When Sr₂BaAs₂S₆ (Cc) is calculated with HSE, the computed Eg (direct) is 3.05 eV. We ran HSE on K2Li13CuSi4O16 (C2/m) and found that its computed Eg (direct) is 4.62 eV. When sphene (TiCaSiO₅) (C2/c) is calculated with HSE, the computed Eg (direct) is 4.78 eV. We ran HSE on Co₂Mg₇O₉ (Fm-3m) and found that its computed Eg (direct) is 4.32 eV, its crystallographic density Dx is 4.26 g/cc and its ΔE vs. competing phases is 7 meV per atom. When TaBa₂P₃ (Cmcm) is calculated with HSE, the computed Eg (direct) is 0.53 eV. When CdSb₂ (I4₁22) is calculated with HSE, the computed Eg (direct) is 0.75 eV and the computed Eg (with SOC) is 0.32 eV. When Sr3(SO4)F4 (Pmma) is calculated with HSE, the computed Eg (direct) is 7.43 eV, the crystallographic density Dx is 4.11 g/cc and the ΔE vs. competing phases is 17 meV per atom. When BaLa2Al2TiO9 (P3c1) is calculated with HSE, the computed Eg (direct) is 4.75 eV and the computed Eg (with SOC) is 4.69 eV. We ran HSE06+D3 on MoSe₂ (P-6m2) and found that its computed Eg (direct) is 2.13 eV, its computed Eg (with SOC) is 1.58 eV, its crystallographic density Dx is 6.79 g/cc and its ΔE vs. competing phases is 52 meV per atom. Experiment gives MoSe2 (P-6m2) an optical gap of 1.63 eV (film, 1 layer, 8 K, photoluminescence). Experiment gives MoSe2 (P63/mmc) a smallest direct gap of 1.57 eV (300 K, A exciton transition energy, exciton binding not added). Experiment gives MoSe2 (hexagonal, P63/mmc) a density of 6.9 g/cm³ (298 K). When Sc2Te2Se (Immm) is calculated with HSE, the computed Eg (direct) is 0.94 eV and the computed Eg (with SOC) is 0.13 eV. When Cs4NiPtAs4 (Amm2) is calculated with HSE, the computed Eg (direct) is 1.71 eV and the computed Eg (with SOC) is 1.46 eV. We ran HSE on ordered Sr₀.₅Ca₀.₅O (I4₁/amd) and found that its computed Eg (direct) is 5.02 eV and its computed Eg (with SOC) is 4.99 eV. We ran HSE on GaIn₂LaN₄ (I-42m) and found that its computed Eg (direct) is 1.81 eV and its computed Eg (with SOC) is 1.54 eV. When Ga₂CdSe₄ (R3) is calculated with HSE, the computed Eg (direct) is 2.39 eV and the computed Eg (with SOC) is 2.27 eV. As measured, Ga2CdSe4 (I-4) has a band gap of 2.43 eV (single crystal, photoelectric measurements). As measured, Ga2CdSe4 (thiogallate, I-4) has a smallest direct gap of 2.32 eV (300 K, allowed transition, optical). We ran HSE on HgGaS2Cl (Pmn21) and found that its computed Eg (direct) is 2.26 eV. When GaRe₆As₁₃ (R3m) is calculated with HSE, the computed Eg (direct) is 1.32 eV and the computed Eg (with SOC) is 1.29 eV. We ran HSE on AlZnLa₃SeS₆ (P6₃) and found that its computed Eg (direct) is 2.86 eV and its computed Eg (with SOC) is 2.61 eV. We ran HSE on CuAsF₆ (C2/m) and found that its computed Eg (direct) is 1.15 eV. We ran HSE on La₂CsSbTe₂ (P-3m1) and found that its computed Eg (direct) is 1.67 eV and its computed Eg (with SOC) is 0.80 eV. When ordered LiCuHg₀.₅Zn₀.₅Sn₀.₅Si₀.₅S₄ (P2) is calculated with HSE, the computed Eg (direct) is 2.22 eV and the computed Eg (with SOC) is 2.21 eV. We ran HSE on AlSi₄C₄N (P3m1) and found that its computed Eg (direct) is 3.83 eV. We ran HSE on Hf₂PtSr₃O₉ (Cmcm) and found that its computed Eg (direct) is 2.70 eV. When RuPdSi₂Te₂ (P2₁/c) is calculated with HSE, the computed Eg (direct) is 0.35 eV. We ran HSE on YLiH₄ (Pban) and found that its computed Eg (direct) is 3.67 eV and its computed Eg (with SOC) is 3.29 eV.